Calculated properties

lithium tin phosphide (LiSnP) (R$\bar{3}$m)
functional: r2SCAN+rVV10
computed bandgap: 0.0 eV

Mg2ScSbO6 (R3)
functional: a hybrid's calculation of manganese's light (HSE06 ΔSCF on r2SCAN+U's structure, scaled to measurement)
emission energy E$_{em}$ of Mn²⁺: 1.767 eV